First-principles data

Q: What does DFT (PBEsol) give for EuNb2O6 (P4/mmm) (+1% strain applied along the [001] axis)?
A: The V/N is 14 Å3/atom.

In the lab, unstrained W (Im-3m) shows a volume of 15.85 Å³/atom (diffraction).
Q: What does PET-MAD-S 1.6 (machine-learned potential) give for W (Im-3m) (+0.75% biaxial strain in the (110) plane)?
A: The V/N is 16 Å3/atom.

In experiments on CdO (Fm-3m), the volume is 12.94 Å³/atom (diffraction).
Task: estimate the DFT (LDA) result for wurtzite CdO.
Answer: V/N 15 Å3/atom

Q: What does SevenNet-l3i5 (machine-learned potential) give for LaYO3 (P3m1)?
A: The V/N is 15 Å3/atom.

Task: estimate the PET-OMAD-S (machine-learned potential) result for ordered MgCdPBr0.5Cl0.5 (C2) (+0.5% strain applied along the [010] axis).
Answer: V/N 27 Å3/atom

Task: estimate the DFT (PBE) result for ordered PbHf0.5Zr0.5O3 (P4/mmm).
Answer: V/N 15 Å3/atom

Task: estimate the DFT (PBEsol) result for HfTiMoN3 (P3m1) (biaxially strained by -4.5% in the (11-20) plane).
Answer: V/N 10 Å3/atom

Q: What does PBE+D3(BJ) give for ordered In0.25Ga0.75Se0.5S0.5 (P3m1) (biaxially strained by -1.5% in the (0001) plane)?
A: The V/N is 24 Å3/atom.

Task: estimate the WC result for CuAl3 (P4/mmm).
Answer: V/N 15 Å3/atom

Q: What does DFT (PBE) give for Sr2RuSnO6 (P4/mmm) (at a pressure of 8 GPa) (remark: not the ground state)?
A: The V/N is 13 Å3/atom.

Q: What does DFT (PBE) give for pyrochlore Y2Hf2O7 (+1% strain applied along the [001] axis)?
A: The V/N is 13 Å3/atom.

Task: estimate the DFT (PBE) result for Sr2BiTaO6 (P4/mmm) (at 12 GPa).
Answer: V/N 14 Å3/atom

Task: estimate the PET-OMat-S (machine-learned potential) result for ordered Cd0.5Mg0.5S0.5Te0.5 (R3m).
Answer: V/N 30 Å3/atom

Q: What does DFT (LDA) give for Pt2Al3 (P-3m1) (at a pressure of 4 GPa)?
A: The V/N is 15 Å3/atom.

Task: estimate the DFT (r2SCAN) result for ordered Ga1.5Al0.5BN3 (Cm) (at a pressure of 10 GPa).
Answer: V/N 9 Å3/atom

Task: estimate the MACE-MPA-0 (machine-learned potential) result for ordered YIn0.5Ga0.5O3 (P-6m2) (at a pressure of 12 GPa).
Answer: V/N 13 Å3/atom

Task: estimate the DFT (PBE) result for CdZnSi (P-6m2) (at a pressure of 8 GPa).
Answer: V/N 17 Å3/atom

Task: estimate the DFT (PBEsol) result for BaAg4PSb (R3m).
Answer: V/N 22 Å3/atom

Q: What does PBE+U give for CdCoF4 (I41/a)?
A: The V/N is 13 Å3/atom.

Q: What does SevenNet-0 (machine-learned potential) give for FePtNi6 (P4/mmm)?
A: The V/N is 12 Å3/atom.

Q: What does SevenNet-l3i5 (machine-learned potential) give for Sn3ZnO4 (Pm-3m)?
A: The V/N is 15 Å3/atom.

Q: What does PBE+D3 give for GaSb?
A: The V/N is 30 Å3/atom.

Q: What does DFT (r2SCAN) give for TaWCo6 (P4/mmm) (biaxially strained by +1.6% in the (001) plane)?
A: The V/N is 12 Å3/atom.

Experiment gives HoAuSn (F-43m) a volume of 24.22 Å³/atom (diffraction).
Q: What does DFT (PBEsol) give for MgAgAs-type HoAuSn?
A: The V/N is 25 Å3/atom.